ZnMoN2 (P-6m2)
functional: GGA-PBEsol
cell volume per atom: 9.8 Å^3/atom

hexagonal RbZnP (P-6m2)
functional: DFT-LDA
cell volume per atom: 24.3 Å^3/atom

tetragonal WRu5Al4 (P4/mmm)
functional: GGA-PBEsol
cell volume per atom: 13.5 Å^3/atom

trigonal Ga2Al4AsBi5 (P3m1), under biaxial strain of -1% in the (11-20) plane
functional: GGA-PBEsol
cell volume per atom: 29.9 Å^3/atom

trigonal ordered In0.25Al0.75P (P3m1)
functional: GFN1-xTB (tight binding)
cell volume per atom: 22.7 Å^3/atom

trigonal C6GeSi5 (P3m1)
functional: r²SCAN
cell volume per atom: 11.0 Å^3/atom

hexagonal LiBeP (P63/mmc)
functional: DFT-LDA
cell volume per atom: 13.2 Å^3/atom
experimental value: LiBeP (P4/nmm): volume 13.15 Å³/atom (diffraction)

Fe2CoMn3 (P2/m), -1% biaxial strain in the (010) plane
functional: MEAM (force field)
cell volume per atom: 11.7 Å^3/atom

tetragonal ordered Ba0.5Sr0.5MgSi (P4mm), -3.6% [100] uniaxial strain
functional: r²SCAN
cell volume per atom: 26.6 Å^3/atom

monoclinic Zr4N3 (C2/m)
functional: HSE
cell volume per atom: 13.7 Å^3/atom

monoclinic TiPdTe4 (Cm)
functional: rev-vdW-DF2
cell volume per atom: 26.0 Å^3/atom

trigonal Pb7Bi2 (P-31m)
functional: r²SCAN
cell volume per atom: 31.4 Å^3/atom